Calculated properties

ordered W$_{0.875}$Mo$_{0.125}$ in R$\bar{3}$m by r2SCAN meta-GGA -> magnetic moment per atom 0.00 μB/atom
CdO in Fm-3m by r2SCAN meta-GGA -> magnetic moment per atom 0.00 μB/atom
SrSi2B2O8 in Pnma by r2SCAN meta-GGA -> magnetic moment per atom 0.00 μB/atom
GeTeZr$_2$ in P6$_3$/mmc by r2SCAN meta-GGA -> magnetic moment per atom 0.00 μB/atom
Ba$_2$O$_4$V in P2$_1$/c by r2SCAN meta-GGA (remark: the magnetic order is undecided) -> magnetic moment per atom 0.14 μB/atom
potassium methanoate in Cmcm by r2SCAN meta-GGA -> magnetic moment per atom 0.00 μB/atom
LaCrAsO in P4/nmm by r2SCAN meta-GGA -> magnetic moment per atom 0.00 μB/atom
NiGeP in P21/c by r2SCAN meta-GGA -> magnetic moment per atom 0.00 μB/atom
Co4SnS8 in F-43m by r2SCAN meta-GGA -> magnetic moment per atom 0.00 μB/atom
OSr$_2$Te in P4/nmm by HSE06 hybrid DFT -> magnetic moment per atom 0.00 μB/atom
Ba$_4$F$_6$O in P4$_2$/nmc by r2SCAN meta-GGA -> magnetic moment per atom 0.00 μB/atom
Na3Sn in I4/mmm by r2SCAN meta-GGA -> magnetic moment per atom 0.00 μB/atom
Au$_3$Bi$_2$Na$_3$ in R$\bar{3}$m by r²SCAN+rVV10 -> magnetic moment per atom 0.00 μB/atom
Bi$_2$Cs$_2$O$_5$ in Imma by r²SCAN+rVV10 -> magnetic moment per atom 0.00 μB/atom
CaFeLaO$_6$W in Pc by r²SCAN+U -> magnetic moment per atom 0.30 μB/atom
L12 Co$_3$Ta in Pm$\bar{3}$m by OFR2 -> magnetic moment per atom 0.00 μB/atom
cubic perovskite strontium cobaltate in Pm$\bar{3}$m by r2SCAN meta-GGA -> magnetic moment per atom 0.60 μB/atom [experiment: saturation moment per atom 0.5 μB (cubic perovskite)]
CaH$_8$La$_3$ in Pm$\bar{3}$m by r2SCAN meta-GGA (remark: the magnetic order is undecided) -> magnetic moment per atom 0.07 μB/atom
GaSiO3 in P21 by r2SCAN meta-GGA -> magnetic moment per atom 0.00 μB/atom
Sr(N3)2 in Fddd by r2SCAN meta-GGA -> magnetic moment per atom 0.00 μB/atom
O$_4$PbZr in P2/c by HSEsol -> magnetic moment per atom 0.00 μB/atom
ordered Mg$_{0.5}$Cd$_{0.5}$Fe$_2$O$_4$ in R3m by r²SCAN+U -> magnetic moment per atom 0.71 μB/atom
CaN$_{10}$Si$_7$ in Pc by HSE06 hybrid DFT -> magnetic moment per atom 0.00 μB/atom
Eu$_2$HoO$_6$Ta in P2$_1$/c by r2SCAN meta-GGA (remark: 4f moments left out) -> magnetic moment per atom 0.00 μB/atom
murdochite-type MnNi$_6$O$_8$ by HSE06 hybrid DFT (remark: the magnetic order is undecided) -> magnetic moment per atom 0.20 μB/atom
CuNbO$_3$ in C2/m by r2SCAN meta-GGA -> magnetic moment per atom 0.00 μB/atom
VFeSb in P63/mmc by OFR2 -> magnetic moment per atom 0.00 μB/atom
GaMg$_{14}$Zn in P$\bar{6}$m2 by r2SCAN meta-GGA -> magnetic moment per atom 0.00 μB/atom
BaH$_4$Mg in Cmcm by r2SCAN meta-GGA -> magnetic moment per atom 0.00 μB/atom
IrMn$_3$Sc$_2$ in C2/m by r2SCAN meta-GGA (remark: the magnetic order is undecided) -> magnetic moment per atom 0.39 μB/atom
In$_2$O$_7$V$_2$ in C2/m by r²SCAN+U (remark: the magnetic order is undecided) -> magnetic moment per atom 0.18 μB/atom
A-site-ordered perovskite Cu$_3$Fe$_4$O$_{12}$Sr by r2SCAN meta-GGA -> magnetic moment per atom 0.65 μB/atom